| Formula | Space group | Theory | Remark | Computed band-gap energy [eV] | observed |
|---|---|---|---|---|---|
| BiB2O4F | P32, trigonal | HSE06 | - | 5.95 | band gap 4.43 eV (powder, 295 K, UV-Vis diffuse reflectance) |
| C10H6N8 | P21/c | HSE06 | - | 2.63 | - |
| RbTiO(AsO4) | Pna21 | HSE06 | - | 4.84 | - |
| Cs2SiSe2S | C2/m, monoclinic | r2SCAN+rVV10 | - | 3.00 | - |
| ordered Sc3PTe1.5Se0.5 | C2/m, monoclinic | HSE06 | - | 0.00 | - |
| MnLi2Cl6 | P21/c, monoclinic | HSE06 | - | 2.14 | - |
| CuCdAlTe3 | Cm | HSE06 | - | 1.52 | - |
| SrBiBSe4 | C2/m | HSE06 | - | 1.72 | - |
| YSc3Zn2 | Pmc21 | r2SCAN | - | 0.00 | - |
| Hf6CoBr15 | Im-3m, cubic | HSE06 | - | 1.94 | - |
| TbVO2(SeO3)2 | P21/m | r2SCAN | 4f levels left out | 1.87 | - |
| Sc2RuAg | P4/mmm | r2SCAN | - | 0.00 | - |
| TiAsTe | Immm, orthorhombic | HSE06 | - | 0.00 | - |
| Pd6RhMg5 | Immm, orthorhombic | r2SCAN | - | 0.00 | - |
| V3Ba5O12F | P63/m, hexagonal | HSE06 | - | 5.69 | - |
| ordered BeGe0.5Si0.5As2 | I-4, tetragonal | HSE06 | - | 1.26 | - |